DFT results

Calculations on Pd4InGaAl4 [C2/m] (under 3 GPa pressure) with MACE-MPA-0 (machine-learned potential) (remark: without LO-TO splitting) yield a maximum zone-center phonon frequency (no LO-TO splitting) of 323 cm⁻¹.

With HSE06, we obtain for MgZn3Se3Te [P3m1] (ε_biax = -0.5% in the (11-20) plane) (remark: without LO-TO splitting) a maximum zone-center phonon frequency (no LO-TO splitting) of 306 cm⁻¹.

Calculations on lanthanum niobate (LaNbO4) [P2/c] with GGA-PBEsol (remark: without LO-TO splitting) yield a maximum zone-center phonon frequency (no LO-TO splitting) of 773 cm⁻¹. When LaNbO4 (monoclinic fergusonite, C2/c) is measured, the highest zone-centre phonon is 803.4 cm⁻¹ (powder, 300 K, Raman spectroscopy).

Calculations on LiTi2IO6 [R3] with GGA-PBEsol (remark: without LO-TO splitting) yield a maximum zone-center phonon frequency (no LO-TO splitting) of 738 cm⁻¹.

Calculations on In4Co4BiSb3 [P-43m] (+2% strain along [110], no Poisson relaxation) with GGA-PBEsol (remark: without LO-TO splitting) yield a maximum zone-center phonon frequency (no LO-TO splitting) of 193 cm⁻¹.

Calculations on Cs2RbTlF4 [P2/m] with PET-MAD-S 1.6+D3(BJ) (machine-learned potential) (remark: without LO-TO splitting) yield a maximum zone-center phonon frequency (no LO-TO splitting) of 237 cm⁻¹.

With PET-OMat-S (machine-learned potential), we obtain for CsK4Cl5 [Immm] (remark: without LO-TO splitting) a maximum zone-center phonon frequency (no LO-TO splitting) of 169 cm⁻¹.

Calculations on Dion–Jacobson layered perovskite CsSr2Nb3O10 with r²SCAN (remark: without LO-TO splitting) yield a maximum zone-center phonon frequency (no LO-TO splitting) of 944 cm⁻¹.